First-principles data

Task: estimate the PBEsol result for AlB4N5 (space group #82).
Answer: lattice constant a 5.937 Å, lattice constant c 3.790 Å, density 3.487 g/cm³ and mean distance to the nearest neighbour 1.596 Å

Task: estimate the r²SCAN result for ordered Hg0.25Zn0.75S (space group #156) (+1% biaxial strain in the (0001) plane).
Answer: lattice constant a 3.921 Å, lattice constant c 12.80 Å, density 5.114 g/cm³, mean distance to the nearest neighbour 2.359 Å, shortest distance from S to its first shell of neighbours 2.318 Å and longest distance from S to its first shell of neighbours 2.524 Å

Task: estimate the r²SCAN result for MoNiAg2Al6 (space group #38) (-2% uniaxial strain along [100]).
Answer: lattice constant a 4.391 Å, lattice constant b 4.438 Å, lattice constant c 15.19 Å, density 5.973 g/cm³, mean distance to the nearest neighbour 2.580 Å and shortest distance from Al to its first shell of neighbours 2.455 Å

Task: estimate the r²SCAN result for Hf3Zr2N4 (space group #12) (at 7.5 GPa).
Answer: lattice constant a 10.49 Å, lattice constant b 3.168 Å, lattice constant c 7.841 Å, density 11.29 g/cm³, mean distance to the nearest neighbour 2.208 Å and shortest distance from Hf to its first shell of neighbours 2.193 Å

Task: estimate the r²SCAN result for La2Cu2PbSn (space group #187) (-0.8% biaxial strain in the (0001) plane).
Answer: lattice constant a 4.566 Å, lattice constant c 8.414 Å, density 7.987 g/cm³, mean distance to the nearest neighbour 2.879 Å, shortest distance from Pb to its first shell of neighbours 2.636 Å and longest distance from Pb to its first shell of neighbours 2.636 Å

Q: What does r²SCAN+D3(BJ) give for C10H8BrN3O2 (space group #11) (-2% biaxial strain in the (001) plane)?
A: The lattice constant a is 6.783 Å, the lattice constant b is 6.599 Å, the lattice constant c is 11.45 Å, the density is 1.900 g/cm³, the mean distance to the nearest neighbour is 1.201 Å and the shortest distance from N to its first shell of neighbours is 1.235 Å.

Task: estimate the r²SCAN result for Cr2TaMoC4 (space group #25) (-1.5% uniaxial strain along [010]).
Answer: lattice constant a 2.872 Å, lattice constant b 5.365 Å, lattice constant c 4.977 Å, density 9.287 g/cm³, mean distance to the nearest neighbour 2.084 Å and shortest distance from Ta to its first shell of neighbours 2.209 Å

Task: estimate the rev-vdW-DF2 result for GaAs5 (space group #9) (at 6 GPa).
Answer: lattice constant a 8.424 Å, lattice constant b 10.86 Å, lattice constant c 5.338 Å, density 6.390 g/cm³ and mean distance to the nearest neighbour 2.522 Å

Task: estimate the HSE06 result for FeSeO (space group P21/c) (+2.4% biaxial strain in the (100) plane).
Answer: lattice constant a 5.296 Å, lattice constant b 5.363 Å, lattice constant c 5.478 Å, density 6.635 g/cm³, mean distance to the nearest neighbour 1.910 Å and shortest distance from Se to its first shell of neighbours 1.851 Å

Task: estimate the r²SCAN result for Zr8Co2N (space group #12).
Answer: lattice constant a 16.03 Å, lattice constant b 3.294 Å, lattice constant c 7.910 Å, density 6.887 g/cm³, mean distance to the nearest neighbour 2.447 Å and β of the conventional cell 95.73 °

Q: What does HSE06+D3 give for C3H3BrO2 (space group Cmc21) (at 1 GPa)?
A: The lattice constant a is 6.174 Å, the lattice constant b is 10.47 Å, the lattice constant c is 6.360 Å, the density is 2.438 g/cm³, the mean distance to the nearest neighbour is 1.206 Å and the shortest distance from H to its first shell of neighbours is 1.011 Å.
Experimentally, C3H3BrO2 (Cmc21) has a = 6.309, b = 10.727, c = 6.391 Å (100 K, diffraction, on the paper's own axes).

Task: estimate the r²SCAN result for SnGe4SiN8 (space group #6).
Answer: lattice constant a 8.098 Å, lattice constant b 3.108 Å, lattice constant c 8.148 Å, density 5.124 g/cm³, mean distance to the nearest neighbour 1.817 Å and β of the conventional cell 119.8 °

Q: What does r²SCAN give for SrB2S4 (space group #148)?
A: The lattice constant a is 8.685 Å, the lattice constant c is 21.78 Å, the density is 2.494 g/cm³, the mean distance to the nearest neighbour is 1.985 Å and the shortest distance from Sr to another atom is 3.039 Å.
Measurements on it find a = 8.605, c = 21.542 Å (diffraction).

Q: What does HSE06 give for InSeS (space group #14)?
A: The lattice constant a is 5.456 Å, the lattice constant b is 8.707 Å, the lattice constant c is 6.712 Å, the density is 4.708 g/cm³, the mean distance to the nearest neighbour is 2.444 Å and the β of the conventional cell is 92.10 °.

Q: What does HSE06+D3 give for SbN9 (space group #148) (at 0.5 GPa)?
A: The lattice constant a is 7.148 Å, the lattice constant c is 19.73 Å, the density is 2.829 g/cm³, the mean distance to the nearest neighbour is 1.260 Å, the shortest distance from Sb to its first shell of neighbours is 2.143 Å and the longest distance from Sb to its first shell of neighbours is 2.143 Å.

Task: estimate the PBEsol result for Fe8Si (space group #139) (spins ferromagnetic).
Answer: lattice constant a 7.277 Å, lattice constant c 3.447 Å, density 8.637 g/cm³ and mean distance to the nearest neighbour 2.343 Å

Q: What does r²SCAN give for Fe6GaGe (space group #187) (-2% biaxial strain in the (0001) plane)?
A: The lattice constant a is 5.066 Å, the lattice constant c is 4.268 Å, the density is 8.356 g/cm³, the mean distance to the nearest neighbour is 2.468 Å, the shortest distance from Ge to its first shell of neighbours is 2.534 Å and the longest distance from Ge to its first shell of neighbours is 2.616 Å.

Q: What does r²SCAN give for LaZnAl (space group #186)?
A: The lattice constant a is 4.612 Å, the lattice constant c is 7.772 Å, the density is 5.364 g/cm³, the mean distance to the nearest neighbour is 2.849 Å, the shortest distance from Zn to its first shell of neighbours is 2.708 Å and the longest distance from Zn to its first shell of neighbours is 2.708 Å.

Task: estimate the r²SCAN result for Cd2Hg4S3Se3 (space group P3m1) (+2.4% biaxial strain in the (0001) plane).
Answer: lattice constant a 4.380 Å, lattice constant c 20.49 Å, density 6.634 g/cm³, mean distance to the nearest neighbour 2.609 Å, shortest distance from Hg to its first shell of neighbours 2.586 Å and longest distance from Hg to its first shell of neighbours 2.696 Å

Q: What does PBEsol give for Nb4Mn3Fe (space group #47)?
A: The lattice constant a is 3.032 Å, the lattice constant b is 4.278 Å, the lattice constant c is 8.532 Å, the density is 8.888 g/cm³, the mean distance to the nearest neighbour is 2.612 Å and the shortest distance from Mn to its first shell of neighbours is 2.608 Å.

Task: estimate the HSE06 result for Cs3NbO4 (space group #44) (+1.5% biaxial strain in the (001) plane).
Answer: lattice constant a 6.756 Å, lattice constant b 9.298 Å, lattice constant c 6.996 Å, density 4.199 g/cm³, mean distance to the nearest neighbour 2.210 Å and shortest distance from Cs to its first shell of neighbours 2.789 Å

Q: What does r²SCAN give for SC16 gallium arsenide (-3% uniaxial strain along [111])?
A: The lattice constant a is 6.923 Å, the density is 5.797 g/cm³, the mean distance to the nearest neighbour is 2.408 Å, the shortest distance from As to its first shell of neighbours is 2.397 Å, the longest distance from As to its first shell of neighbours is 2.510 Å and the mean transverse strain is 0.643 %.
Measurements on unstrained GaAs (F-43m) find a density of 5.31 g/cm³ (crystalline).

Q: What does HSE06 give for CsAgAu2Se2 (space group #12)?
A: The lattice constant a is 10.31 Å, the lattice constant b is 6.562 Å, the lattice constant c is 6.200 Å, the density is 6.295 g/cm³, the mean distance to the nearest neighbour is 2.680 Å and the β of the conventional cell is 94.58 °.

Task: estimate the PBEsol result for FePtCu2 (space group #119).
Answer: lattice constant a 3.693 Å, lattice constant c 7.299 Å, density 12.61 g/cm³ and mean distance to the nearest neighbour 2.596 Å

Q: What does r²SCAN give for PtAg3Cu4 (space group #25) (-0.75% biaxial strain in the (010) plane)?
A: The lattice constant a is 3.820 Å, the lattice constant b is 4.010 Å, the lattice constant c is 7.368 Å, the density is 11.37 g/cm³, the mean distance to the nearest neighbour is 2.609 Å and the shortest distance from Pt to its first shell of neighbours is 2.595 Å.

Task: estimate the HSE06 result for ZnSnP14 (space group Pnma) (+1.5% uniaxial strain along [010]).
Answer: lattice constant a 12.97 Å, lattice constant b 9.942 Å, lattice constant c 10.62 Å, density 2.996 g/cm³, mean distance to the nearest neighbour 2.244 Å and shortest distance from Zn to its first shell of neighbours 2.445 Å

Task: estimate the r²SCAN result for manganese(II) oxide (MnO) (space group #8).
Answer: lattice constant a 5.611 Å, lattice constant b 3.387 Å, lattice constant c 8.385 Å, density 4.575 g/cm³, mean distance to the nearest neighbour 2.029 Å and β of the conventional cell 104.2 °
Measurements on MnO (rocksalt, Fm-3m) find a density of 5.45 g/cm³.

Q: What does r²SCAN give for Hg3Mg5S7Se (space group #156) (+2% biaxial strain in the (0001) plane)?
A: The lattice constant a is 4.194 Å, the lattice constant c is 26.08 Å, the density is 4.291 g/cm³, the mean distance to the nearest neighbour is 2.491 Å, the shortest distance from Se to its first shell of neighbours is 2.548 Å and the longest distance from Se to its first shell of neighbours is 2.690 Å.

Q: What does HSE06+D3 give for CClP (space group I4mm) (at 1.5 GPa)?
A: The lattice constant a is 4.989 Å, the lattice constant c is 6.585 Å, the density is 1.589 g/cm³, the mean distance to the nearest neighbour is 1.560 Å and the mean distance from the P site to its first shell of neighbours is 1.533 Å.

Q: What does r²SCAN give for PbGe2Si5 (space group #25) (+1.2% uniaxial strain along [001])?
A: The lattice constant a is 3.986 Å, the lattice constant b is 3.986 Å, the lattice constant c is 11.53 Å, the density is 4.467 g/cm³, the mean distance to the nearest neighbour is 2.432 Å and the longest distance from Pb to its first shell of neighbours is 2.614 Å.

Q: What does rev-vdW-DF2 give for CdSn2O3 (space group P4mm)?
A: The lattice constant a is 3.939 Å, the lattice constant c is 13.80 Å, the density is 6.168 g/cm³ and the mean distance to the nearest neighbour is 2.229 Å.

Q: What does r²SCAN give for TiRuNi3Al3 (space group #38) (+1.6% uniaxial strain along [100])?
A: The lattice constant a is 4.219 Å, the lattice constant b is 8.414 Å, the lattice constant c is 5.706 Å, the density is 6.656 g/cm³, the mean distance to the nearest neighbour is 2.523 Å and the shortest distance from Ti to its first shell of neighbours is 2.522 Å.